Hf$_{3}$TaBi$_{2}$As$_{2}$ (P3m1), keeping the Hf$_{3}$ZrBi$_{2}$As$_{2}$ lattice by DFT-r2SCAN => mean nearest-neighbour distance 2.735 Å, average Ta-site bond length (3 nearest neighbors) 2.589 Å
rhombohedral perovskite BiAlO$_{3}$, uniaxial strain ε = +1.2% along [11-20] by DFT-r2SCAN => total energy per atom referenced to zero strain 0.986 meV/atom, uniaxial stress (+ tensile, − compressive) 2.641 GPa
Ca4LiSn2 (R-3m) by DFT-r2SCAN => volumetric mass density 3.122 g/cm³, mean nearest-neighbour distance 3.238 Å, a-axis lattice constant 5.352 Å, c-axis lattice parameter 26.03 Å, average Li-site bond length (8 nearest neighbors) 3.330 Å
KP$_{3}$O$_{8}$ (C2/m) by DFT-PBEsol => conduction-band effective mass 0.74 m₀
Ga$_{2}$CS (I-42d) by DFT-PBEsol => second-order elastic constant C$_{13}$ 83.94 GPa, second-order elastic constant C$_{33}$ 170.7 GPa, second-order elastic constant C$_{44}$ 89.82 GPa, Poisson's ratio (Voigt–Reuss–Hill average) 0.252, longitudinal acoustic velocity (polycrystalline average) 6.427 km s⁻¹, polycrystalline transverse sound velocity 3.699 km s⁻¹
K$_{2}$O (R-3m) by HISS+SOC => conduction-band effective mass 0.79 m₀
CdNbF$_{6}$ (Fm-3m) by PET-MAD-S 1.6 (machine-learned potential) => formation energy -2.90 eV/atom
Co4Ni3 (Cm) by PBEsol+DMFT => maximum PM-phase persistent d-shell moment 0.989 μB, largest instantaneous d-shell moment m$_{inst}$ 1.661 μB, quasi-particle mass in units of the bare band mass 2.380
AuNiF$_{6}$ (P-3) by MS0 => magnetic moment 0.13 μB per atom
Co$_{5}$AgCu (I4mm) by DFT-HSE06 => magnetic moment 1.36 μB per atom
Sr2Ca2MgCdP4 (Cm) by DFT-r2SCAN => hole conductivity effective mass (directional harmonic mean) 0.461 m₀
Au$_{2}$Mg (P6$_{3}$/mmc) by SevenNet-l3i5 (machine-learned potential) => second-order elastic constant C$_{44}$ 4.58 GPa, Poisson's ratio (Voigt–Reuss–Hill average) 0.449, longitudinal acoustic velocity (polycrystalline average) 2.895 km s⁻¹, polycrystalline transverse sound velocity 0.878 km s⁻¹, Debye temperature from elastic constants 113.8 K
ZnWO$_{4}$ (P2/c) by CHGNet 0.3.0 (machine-learned potential) => volume 11.6 A^3/atom [expt.: volume 11.07 Å³/atom (293 K, diffraction)]
SnGe$_{5}$SeTe$_{5}$ (Cm), under uniaxial strain of +3% in the [001] direction, other dimensions fixed by DFT-r2SCAN => conduction-band effective mass 0.24 m₀
InGa$_{7}$Se$_{7}$S (P3m1) by r2SCAN+D3(BJ) => calculated E$_{g}$ (direct) 1.340 eV
C14H20CuF12N2O2 (P2/c) by r2SCAN+D3(BJ) => min. H–1NN distance 1.018 Å, largest H–ligand distance in the first coordination shell 1.093 Å